BaRhCu₂ (No. 160) was studied in r²SCAN, where its formation energy per atom equals -0.1 eV/atom.
CaAgZnSi₂ (No. 119) (+3% biaxial strain in the (001) plane, other dimensions held) was studied in PBEsol (remark: without LO-TO splitting), where its highest-frequency Γ mode without LO–TO splitting equals 430 1/cm.
Ag2HgSiSe4 (I-42m) (+2.25% shear strain between [110] and [001]) was studied in PBEsol, where its lowest optical phonon frequency at Γ (imaginary shown as negative) equals 17.88 1/cm.
Al5P2As2Sb (Imm2) was studied in PBEsol, where its electron band mass equals 0.35 m₀.
Within PBE0, Cu₂ZnSiSSe₃ (No. 8) (-0.8% biaxial strain in the (001) plane) is found to have an average volume per atom of 20 A^3/atom.
Within PET-OMAD-S (machine-learned potential), wurtzite InSb (-1.5% biaxial strain in the (0001) plane) is found to have a lowest optical phonon frequency at Γ (imaginary shown as negative) of 30.07 1/cm, a lattice thermal conductivity at room temperature, averaged over x, y and z of 8.848 W/m-K, an in-plane (⊥ c) lattice thermal conductivity at room temperature of 8.119 W/m-K, a κL,c(300 K) of 10.31 W/m-K and an isotopically pure lattice thermal conductivity κ_pure at room temperature, averaged over x, y and z of 8.883 W/m-K. In the lab, unstrained InSb (F-43m) shows a thermal conductivity of 16 W/(m K) (300 K, lattice part). In the lab, unstrained InSb (cubic, F-43m) shows a thermal conductivity of 0.17 W/(cm K), or 17 W/(m K) (300 K). In the lab, unstrained InSb (zincblende, F-43m) shows a thermal conductivity of 17 W/(m K) (298 K).
Within PBEsol, Ga2Al2P3Sb (Cm) is found to have a harmonic mean of the directional hole effective masses of 0.227 m₀, an arithmetic mean of the Voigt and Reuss shear moduli of 42.58 GPa, a VRH Young's modulus of 107.3 GPa, a frequency of the highest optical mode at Γ in the computed cell of 442.2 1/cm, a Poisson's ratio (Voigt–Reuss–Hill average) of 0.260 and an empirically predicted hardness HV of 6.429 GPa.
Within SevenNet-l3i5 (machine-learned potential), BaAu₂Si (No. 59) is found to have an average volume per atom of 26 A^3/atom.
Within SCAN, YAuZnAl₂ (No. 107) is found to have a DOS within ~0.2 eV of EF of 0.355 states/eV per atom.
Within r²SCAN, Li₃AgBr₄ (No. 121) (remark: without LO-TO splitting) is found to have a highest-frequency Γ mode without LO–TO splitting of 343 1/cm.
Ta₂FeZn₃ (No. 166) was studied in vdW-DF-cx (remark: not the ground state), where its magnetization M equals 0.0 μB/atom.
Within HSE06, Bi₂MoO₆ (No. 121) is found to have a calculated minimum direct band gap of 3.969 eV.
Within r²SCAN, TiNiCo₄ (No. 216) (remark: doubtful) is found to have a lowest optical phonon frequency at Γ (imaginary shown as negative) of 15.48 1/cm.
Within PBEsol, ScInAl2N4 (Cm) is found to have a S-wave velocity of the polycrystalline material of 4.988 km s⁻¹ and a Debye temperature from elastic constants of 759.1 K.
Within HSE06+D3(BJ), PtTe2 (P-3m1) is found to have an average volume per atom of 23 A^3/atom. Measurements on it find a volume of 24.43 Å³/atom (diffraction).
Ni₂AuSi (No. 123) was studied in LDA, where its formation energy per atom equals -0.2 eV/atom.
Within PET-MAD-S 1.6 (machine-learned potential), Ru₂Ge₃ (No. 116) (at 3 GPa) (remark: without LO-TO splitting) is found to have a highest-frequency Γ mode without LO–TO splitting of 324 1/cm.
NaPS₂ (No. 15) (on the lattice of NaAsS2) was studied in N12, where its calculated minimum direct band gap equals 0.919 eV.
Within HSE06+BSE, ecandrewsite (ZnTiO₃) is found to have a binding energy E_bind of the lowest momentum-direct exciton of 0.530 eV, an EX (lowest bright state) of 4.263 eV and a BSE refractive index at 589 nm of 2.333.
Within PBEsol, SrMg₃SnN₄ (No. 8) (+0.75% biaxial strain in the (001) plane) is found to have a lowest optical phonon frequency at Γ (imaginary shown as negative) of 56.32 1/cm.
HfRu2Cd (P4/mmm) was studied in PBEsol, where its lowest optical phonon frequency at Γ (imaginary shown as negative) equals 68.32 1/cm.
Within HSE06, BiGaSeTe₂ (No. 166) (remark: doubtful) is found to have a calculated band gap Eg of 0.2 eV.
CdHgS₂ (No. 5) (+1.2% biaxial strain in the (010) plane) was studied in HSE06, where its calculated minimum direct band gap equals 1.680 eV.
SbAlNP (No. 17) was studied in PET-OMAD-S (machine-learned potential), where its formation energy per atom equals -0.1 eV/atom.
Ba₂Mn₃As₂O₂ (No. 119) was studied in SOGGA, where its average volume per atom equals 18 A^3/atom.
Within mBEEF, Sr₂Ta₂O₇ (No. 63) is found to have a calculated minimum direct band gap of 3.364 eV. In the lab, it shows a band gap of 4.6 eV.
Sc2IrCo (Fm-3m) was studied in vdW-DF-cx, where its calculated band gap Eg equals 0.0 eV.
Hf₂InN (No. 194) was studied in PBEsol, where its DOS within ~0.2 eV of EF equals 0.354 states/eV per atom, its arithmetic mean of the Voigt and Reuss shear moduli equals 96.71 GPa, its VRH Young's modulus equals 240.8 GPa, its elastic stiffness constant C11 equals 286.6 GPa, its elastic stiffness constant C12 equals 80.69 GPa and its elastic stiffness constant C13 equals 106.7 GPa.
Within HSE06, τ-MnAl (P4/mmm) (-1.6% biaxial strain in the (110) plane) is found to have a magnetization M of 1.8 μB/atom.
Pt₄AuCuSn₂ (No. 38) was studied in SOGGA, where its DOS within ~0.2 eV of EF equals 0.364 states/eV per atom.
NiAs-type AlP (at 4 GPa) was studied in r²SCAN, where its DOS within ~0.2 eV of EF equals 0.117 states/eV per atom.
Within PBEsol, In2GaAuO6 (P-1) (on the lattice of ScIn2AuO6) (remark: without LO-TO splitting) is found to have a highest-frequency Γ mode without LO–TO splitting of 618 1/cm.